{"formula": "rhombohedral ordered InP0.25As0.75", "sg": "R-3m", "xc": "r²SCAN", "a-axis length [angstrom]": 3.979, "unit-cell edge length c [angstrom]": 39.19, "crystal density [g/cc]": 6.630, "⟨dNN⟩ [angstrom]": 2.802, "closest atom–atom distance [angstrom]": 2.765}
{"formula": "tetragonal Al5WNbTi", "sg": "P4/mmm", "case": "Ga_Al defect (next to 6 Al, 2 Nb, 2 Ti and 2 W), substitution level 1/20", "xc": "r²SCAN", "a-axis length [angstrom]": 3.916, "unit-cell edge length c [angstrom]": 8.226, "⟨d⟩ from the doped site to its 12 NNs [angstrom]": 2.817, "change in average atomic volume [%]": -0.124}
{"formula": "trigonal Pb6SSe2Te3", "sg": "P3m1", "case": "Ga_Pb defect (site 1 of 6), substitution level 1/18", "xc": "r²SCAN", "a-axis length [angstrom]": 4.470, "unit-cell edge length c [angstrom]": 21.83, "⟨d⟩ from the doped site to its 6 NNs [angstrom]": 2.956, "change in average atomic volume [%]": -0.349}
{"formula": "C54-TiSi2", "xc": "r²SCAN", "a-axis length [angstrom]": 4.781, "unit cell dimension b [angstrom]": 8.232, "unit-cell edge length c [angstrom]": 8.516, "observed": "a = 4.8, b = 8.27, c = 8.55 Å (quoted from Rosenkranz and Frommeyer, on the paper's own axes)"}
{"formula": "monoclinic BiAuMgTe3", "sg": "P21/m", "xc": "GGA-PBEsol", "a-axis length [angstrom]": 8.502, "unit cell dimension b [angstrom]": 4.392, "unit-cell edge length c [angstrom]": 9.369, "crystal density [g/cc]": 7.823, "⟨dNN⟩ [angstrom]": 2.852, "cell angle beta (conventional cell) [degrees]": 99.43}
{"formula": "tetragonal NiPt4", "sg": "I4/m", "xc": "GGA-PBEsol", "a-axis length [angstrom]": 6.074, "unit-cell edge length c [angstrom]": 3.853}
{"formula": "Ca3PtZn3", "sg": "P-1", "case": "Cu substituting for Zn (9-fold site), 1 in 12", "xc": "r²SCAN", "a-axis length [angstrom]": 4.239, "unit cell dimension b [angstrom]": 5.750, "unit-cell edge length c [angstrom]": 14.59, "⟨d⟩ from the doped site to its 2 NNs [angstrom]": 2.509, "change in average atomic volume [%]": -0.727}
{"formula": "Sr4Ca3Au2", "sg": "C2/m", "xc": "r²SCAN", "a-axis length [angstrom]": 18.58, "unit cell dimension b [angstrom]": 4.188, "unit-cell edge length c [angstrom]": 10.17}
{"formula": "Ti3Ni2Au3", "sg": "P-62m", "case": "Sc substituting for Ti, 1 in 9", "xc": "r²SCAN", "a-axis length [angstrom]": 6.769, "unit-cell edge length c [angstrom]": 3.096, "⟨d⟩ from the doped site to its 12 NNs [angstrom]": 2.886, "change in average atomic volume [%]": 1.317}
{"formula": "tetragonal CuTiZr", "sg": "P4/nmm", "case": "Ti-site vanadium, substitution level 1/8", "xc": "r²SCAN", "a-axis length [angstrom]": 3.068, "unit-cell edge length c [angstrom]": 10.83, "⟨d⟩ from the doped site to its 8 NNs [angstrom]": 2.618, "change in average atomic volume [%]": -0.879}
{"formula": "NiAu4Ag", "sg": "P4/mmm", "xc": "r²SCAN", "a-axis length [angstrom]": 2.906, "unit-cell edge length c [angstrom]": 11.57}
{"formula": "Rh2Cu5", "sg": "C2/c", "xc": "r²SCAN", "a-axis length [angstrom]": 11.45, "unit cell dimension b [angstrom]": 4.455, "unit-cell edge length c [angstrom]": 6.739, "crystal density [g/cc]": 10.13, "⟨dNN⟩ [angstrom]": 2.537, "cell angle beta (conventional cell) [degrees]": 93.27}
{"formula": "O1-NiO2", "case": "Co_Ni defect, substitution level 1/9", "xc": "r²SCAN+D3(BJ)", "a-axis length [angstrom]": 2.776, "unit-cell edge length c [angstrom]": 4.382, "⟨d⟩ from the doped site to its 6 NNs [angstrom]": 1.857, "change in average atomic volume [%]": -0.037}
{"formula": "LuPd2Si2", "sg": "I4/mmm", "case": "Cu substituting for Pd, 1 in 10", "xc": "r²SCAN", "a-axis length [angstrom]": 4.053, "unit-cell edge length c [angstrom]": 9.965, "⟨d⟩ from the doped site to its 4 NNs [angstrom]": 2.408, "change in average atomic volume [%]": -0.905}
{"formula": "gamma-GaSe", "sg": "R3m", "xc": "r²SCAN+D3(BJ)", "a-axis length [angstrom]": 3.755, "unit-cell edge length c [angstrom]": 24.10, "observed": "a = 3.747, c = 23.91 Å (γ)"}
{"formula": "Zr2TiSnTe8", "sg": "P2/m", "case": "As substituting for Te (next to 1 Sn, 1 Ti and 1 Zr), 1 in 16", "xc": "r²SCAN+D3(BJ)", "a-axis length [angstrom]": 6.540, "unit cell dimension b [angstrom]": 7.981, "unit-cell edge length c [angstrom]": 6.902, "⟨d⟩ from the doped site to its 3 NNs [angstrom]": 2.636, "change in average atomic volume [%]": -1.902}
{"formula": "MoSi2-type PdTi2", "sg": "I4/mmm", "case": "La_Ti defect, substitution level 1/18", "xc": "r²SCAN", "a-axis length [angstrom]": 3.148, "unit-cell edge length c [angstrom]": 9.980, "⟨d⟩ from the doped site to its 14 NNs [angstrom]": 3.065, "change in average atomic volume [%]": 3.514}
{"formula": "orthorhombic MgSiN2", "sg": "Pna21", "case": "As_Si defect, substitution level 1/8", "xc": "HSE", "a-axis length [angstrom]": 5.395, "unit cell dimension b [angstrom]": 6.431, "unit-cell edge length c [angstrom]": 4.986, "⟨d⟩ from the doped site to its 4 NNs [angstrom]": 1.928, "change in average atomic volume [%]": 2.288}
{"formula": "orthorhombic Au4Tl2S3", "sg": "Pmmn", "case": "Cd_Au defect (site 2 of 2), substitution level 1/16", "xc": "r²SCAN", "a-axis length [angstrom]": 7.530, "unit cell dimension b [angstrom]": 12.14, "unit-cell edge length c [angstrom]": 4.865, "⟨d⟩ from the doped site to its 2 NNs [angstrom]": 2.481, "change in average atomic volume [%]": 0.302}
{"formula": "tetragonal Al2InY", "sg": "P4/mmm", "xc": "r²SCAN", "a-axis length [angstrom]": 4.394, "unit-cell edge length c [angstrom]": 4.312, "crystal density [g/cc]": 5.139, "⟨dNN⟩ [angstrom]": 3.078, "mean nearest-neighbour (NN) distance of indium for a coordination number of 12 [angstrom]": 3.088}
{"formula": "rhombohedral GaIn6As2Sb5", "sg": "R3m", "case": "Al_In defect (site 4 of 6), doped with 4.17% aluminum", "xc": "r²SCAN", "a-axis length [angstrom]": 4.502, "unit-cell edge length c [angstrom]": 77.16, "⟨d⟩ from the doped site to its 4 NNs [angstrom]": 2.679, "change in average atomic volume [%]": -0.699}
{"formula": "KH₄F₅", "sg": "#88", "case": "rubidium substituting for potassium, 1/4 substitution", "xc": "HSE", "a-axis length [angstrom]": 6.415, "unit-cell edge length c [angstrom]": 13.36, "⟨d⟩ from the doped site to its 8 NNs [angstrom]": 2.898, "change in average atomic volume [%]": 2.723}
{"formula": "A15 AlNb3", "sg": "Pm-3n", "case": "Cr_Nb defect, substitution level 1/24", "xc": "r²SCAN", "a-axis length [angstrom]": 5.175, "⟨d⟩ from the doped site to its 14 NNs [angstrom]": 3.010, "change in average atomic volume [%]": -0.442}
{"formula": "tetragonal In2Pt9Mo", "sg": "P4/mmm", "xc": "r²SCAN", "a-axis length [angstrom]": 3.984, "unit-cell edge length c [angstrom]": 12.00}
{"formula": "monoclinic ordered Pb2SnS1.5Se1.5", "sg": "Cm", "xc": "r²SCAN", "a-axis length [angstrom]": 22.24, "unit cell dimension b [angstrom]": 4.255, "unit-cell edge length c [angstrom]": 7.499, "cell angle beta (conventional cell) [degrees]": 109.4}
{"formula": "orthorhombic MnTiGe", "sg": "Ima2", "case": "Sc_Ti defect (11-fold site), substitution level 1/12", "xc": "GGA-PBEsol", "a-axis length [angstrom]": 7.197, "unit cell dimension b [angstrom]": 10.91, "unit-cell edge length c [angstrom]": 6.361, "⟨d⟩ from the doped site to its 11 NNs [angstrom]": 2.746, "change in average atomic volume [%]": 1.234}
{"formula": "monoclinic ordered InP0.5As0.25Sb0.25", "sg": "Cm", "case": "Se_As defect (site 2 of 2), substitution level 1/6", "xc": "r²SCAN", "a-axis length [angstrom]": 7.531, "unit cell dimension b [angstrom]": 4.347, "unit-cell edge length c [angstrom]": 28.34, "⟨d⟩ from the doped site to its 4 NNs [angstrom]": 2.762, "change in average atomic volume [%]": 0.669}
{"formula": "hexagonal SrAs2O6", "sg": "P63/mcm", "xc": "HSE", "a-axis length [angstrom]": 4.854, "unit-cell edge length c [angstrom]": 10.93, "crystal density [g/cc]": 4.967, "⟨dNN⟩ [angstrom]": 1.906, "closest atom–atom distance [angstrom]": 1.829}
{"formula": "tetragonal FeNaCs2Br6", "sg": "I4/mmm", "case": "Ba_Cs defect, substitution level 1/6", "xc": "r²SCAN", "remark": "not the ground state", "a-axis length [angstrom]": 7.714, "unit-cell edge length c [angstrom]": 10.85, "⟨d⟩ from the doped site to its 12 NNs [angstrom]": 3.723, "change in average atomic volume [%]": -1.623}
{"formula": "orthorhombic Nb3Ti13", "sg": "Amm2", "xc": "r²SCAN", "a-axis length [angstrom]": 6.530, "unit cell dimension b [angstrom]": 8.880, "unit-cell edge length c [angstrom]": 9.618}
{"formula": "trigonal HgLiRbF6", "sg": "P312", "xc": "r²SCAN", "a-axis length [angstrom]": 5.391, "unit-cell edge length c [angstrom]": 6.175}
{"formula": "triclinic ZrHf2Sc8", "sg": "P-1", "xc": "r²SCAN", "a-axis length [angstrom]": 4.560, "unit cell dimension b [angstrom]": 7.228, "unit-cell edge length c [angstrom]": 8.638, "crystal density [g/cc]": 5.058, "⟨dNN⟩ [angstrom]": 3.172, "closest atom–atom distance [angstrom]": 3.123}